Simulation summary

formula & symmetry & system & functional & remark & result & measured \\
\hline
LaY3O6 & R3 & neutral Li interstitial, 30-atom cell, from the pure elements & r2SCAN+D3(BJ)-ATM & - & energy of formation 1.55 eV & - \\
double perovskite Sr$_{2}$IrCuO$_{6}$ & - & manganese dopant on a copper site (MnCu), sublattice concentration 1/5 & PBEsol & not the ground state & density of electronic states g(E) within roughly 0.4 eV on either side of the Fermi level 0.508 states/eV per atom; spin polarization near the Fermi level 0.90 %; total magnetization of the cell 19.24 μB; largest atomic spin magnetic moment 2.691 μB & - \\
KAgInCl6 & C2 & (100) surface, 6.9 Å film & HSE06 & - & calculated band gap 0.00 eV & - \\
Se1 Te2 & P6$_{3}$mc & 2D sheet, 2 layers thick & HSE06+D3(BJ) & - & m$_{e}$* 0.10 m_0 & - \\
Ru2B3 & P63/mmc & - & HISS+SOC & - & density of electronic states g(E) within roughly 0.4 eV on either side of the Fermi level 0.148 states/eV per atom & - \\
Ti3CuGa3 & C2/m & neutral Ti-on-Ga antisite (next to 1 Cu, 3 Ga and 7 Ti), 42-atom cell, from the pure elements & vdW-DF3-opt1 & doubtful: it includes the strain energy of another functional's geometry & energy of formation 1.34 eV & - \\
MnRu2Sb & Fm-3m & - & PBEsol & - & density of electronic states g(E) within roughly 0.4 eV on either side of the Fermi level 0.570 states/eV per atom; spin polarization near the Fermi level 90.25 %; largest atomic spin magnetic moment 3.425 μB; MAE per atom (> 0 for easy axis) 0.000 meV atom⁻¹; E$_{MCA}$/V (easy axis positive) 0.000 MJ/m³; atomic orbital magnetic moment (most magnetic element) 0.035 μB & ordered moment 4.4 μB (for Mn, neutron diffraction) \\
Ca2 Cu9 Sc1 & C2/m & (100) surface, 8.2 Å thick film & r2SCAN+D3(BJ)-ATM & - & electron work function 3.21 eV & - \\